As2O6Rb2Sn (space group R-3m) was studied in r²SCAN+rVV10, calibrated, where its IS (119Sn) equals 0.18 mm/s. Ga2Mg3S6 (space group R3) was studied in HSE06, where its computed smallest direct gap equals 3.19 eV, its D_calc equals 2.63 g/cm^3 and its energy above the convex hull of competing phases equals 44 meV/atom. Cu17Sc2 (space group R-3m) was studied in r²SCAN, Reuss's bound at 300 K, where its Reuss bulk modulus KR at 300 K (r2SCAN) equals 131.7 GPa. Within Boltzmann equation in PET-OMat, on a structure that the potential relaxed and DFT didn't, Co3FeLi4O16P4 (space group Pm) (temperature: 300) (remark: without scattering by spins) is found to have a κL along b at 300 K (BTE, MLIP) of 2.63 W m-1 K-1 and a κL,c(300 K) from MLIP + phonon BTE of 1.91 W m-1 K-1. Within r²SCAN, AlNb2Ta (space group Cmmm) is found to have a total magnetic moment per atom of 0.00 μ_B/atom. orthorhombic CuS was studied in isotropic Eliashberg theory in PBEsol, where its isotropic Migdal–Eliashberg critical temperature equals 0.0 K. Experiment gives it a superconducting temperature of 1.6 K. Within r²SCAN+rVV10, Rb2GeP2 (space group Ibam) is found to have a volume per atom of 30.4 Å3/atom. Al2BRe2Th (space group P4/mmm) was studied in r²SCAN, where its D_calc equals 10.98 g/cm^3, its energy above the convex hull of competing phases equals -19 meV/atom, its E_coh equals 6.18 eV per atom and its DOS at EF equals 0.46 per eV per atom.